| Compound | Case | Theory | Remark | Result | measured |
|---|---|---|---|---|---|
| In8Te4Se3S | sheet | PBE0@PBE | doubtful | IP 6.00 eV | - |
| L12 In3Y | - | WC | - | atomic volume 23.9 A^3/atom | volume = 24.33 Å³/atom (diffraction) |